Q: What does GGA-PBE give for fcc copper (-2.25% biaxial strain in the (001) plane, other dimensions held)?
A: The in-plane ρλ product is 6.589 10⁻¹⁶ Ω m², the product of resistivity and electron mean free path along the c direction is 6.509 10⁻¹⁶ Ω m², the E<sub>strained</sub> − E<sub>unstrained</sub> is 12.08 meV/atom and the direction-averaged in-plane stress σ<sub>ip</sub> (positive for tension) is -7.650 GPa.

Q: What does GGA-PBE give for c-boron arsenide (at 9 GPa) (remark: without LO-TO splitting)?
A: The highest phonon wavenumber at q = 0 (without LO–TO splitting) is 721 1/cm.
In the lab, BAs (zinc blende, F-43m) at ambient pressure shows a highest zone-centre phonon of 698 cm⁻¹ (single crystal, 294 K, Raman spectroscopy).

Q: What does GGA-PBEsol give for AlB2-type scandium diboride?
A: The length of lattice vector a is 3.126 Å, the c lattice constant is 3.484 Å, the density ρ is 3.749 g cm⁻³, the ⟨d<sub>NN</sub>⟩ is 2.039 Å, the shortest B–X distance (X in the first shell) is 1.805 Å and the longest B–X distance (X = first-shell neighbor) is 1.805 Å.
In experiments on it, a = 3.147, c = 3.516 Å (AlB2 type, 298 K) and the density is 3.665 g/cm³ (AlB2 type, calculated from lattice constants, X-ray).

Q: What does GGA-PBEsol give for tetragonal BaCu<sub>2</sub>S<sub>2</sub>?
A: The formation enthalpy is -1.01 eV/atom.

Q: What does DFT-LDA give for KCuTe (P4/nmm)?
A: The frequency of the lowest Γ-point optical mode (negative values denote imaginary frequencies) is -47.12 1/cm.

Task: estimate the r2SCAN meta-GGA result for Zr2Ir (I4/mcm).
Answer: length of lattice vector a 6.504 Å, c lattice constant 5.779 Å, density ρ 10.18 g cm⁻³ and ⟨d<sub>NN</sub>⟩ 2.805 Å
In the lab, Zr2Ir (I4/mcm) shows a = 6.51 Å (polycrystal, powder X-ray diffraction).

Q: What does GGA-PBEsol give for B1 lead sulfide (started as Pmmn)?
A: The lattice thermal conductivity perpendicular to the c axis at room temperature is 2.062 W m⁻¹ K⁻¹ and the c-axis phonon thermal conductivity κ<sub>ph</sub> at room temperature is 2.117 W m⁻¹ K⁻¹.
In experiments on it, the thermal conductivity is 3 W/(m K) (300 K, less the electrons' part, quoted experimental lattice conductivity).

Q: What does PW91 give for B2 ScAg (Pm-3m) (at 5 GPa)?
A: The DOS near E<sub>F</sub> (about ±0.2 eV) is 0.810 states/eV per atom and the mean Fermi speed is 4.515 10⁵ m/s.

Q: What does PET-OMAD-S (machine-learned potential) give for wurtzite beryllium sulfide (P6<sub>3</sub>mc)?
A: The G<sub>VRH</sub> is 63.64 GPa, the Young's modulus E in the Hill approximation is 155.2 GPa, the C11 is 183.1 GPa, the C12 is 54.13 GPa, the C13 is 34.84 GPa and the C33 is 214.6 GPa.

Task: estimate the MACE-MPA-0 (machine-learned potential) result for cubic lithium antimonide (-0.8% uniaxial strain along [110]).
Answer: V/N 17.5 Å³ per atom
When unstrained Li3Sb (Fm-3m) is measured, the volume is 17.75 Å³/atom (diffraction).

Q: What does SevenNet-0 (machine-learned potential) give for HfWC (P3m1)?
A: The V/N is 14.3 Å³ per atom.

Q: What does MACE-MPA-0 (machine-learned potential) give for W<sub>3</sub>Ni (Pm-3m)?
A: The G<sub>VRH</sub> is 74.50 GPa, the Young's modulus E in the Hill approximation is 205.7 GPa, the C11 is 349.3 GPa, the C12 is 254.8 GPa, the C44 is 101.0 GPa and the isotropic Poisson ratio (VRH) is 0.380.

Task: estimate the GGA-PBEsol result for cubic silver oxide.
Answer: length of lattice vector a 4.704 Å, density ρ 7.396 g cm⁻³, ⟨d<sub>NN</sub>⟩ 2.037 Å and avg. distance from Ag to its 2 NNs 2.037 Å
In experiments on Ag2O (Pn-3m), a = 4.7 Å (diffraction) and the density is 7.243 g/cm³ (cubic, 298 K, X-ray density).

Q: What does GGA-PBEsol give for ScInN2 (R3m) (at 2.5 GPa)?
A: The relative change in volume ΔV/V<sub>0</sub> is -1.686 %.

Q: What does GGA-PBEsol give for InTiAlP<sub>3</sub> (P3m1)?
A: The DOS near E<sub>F</sub> (about ±0.2 eV) is 0.474 states/eV per atom, the spin polarization near the Fermi level is 45.75 % and the highest spin magnetic moment among all atomic sites is 0.650 μ_B.

Task: estimate the r2SCAN meta-GGA result for YCu (Pm-3m).
Answer: DOS near E<sub>F</sub> (about ±0.2 eV) 0.554 states/eV per atom and mean Fermi speed 6.268 10⁵ m/s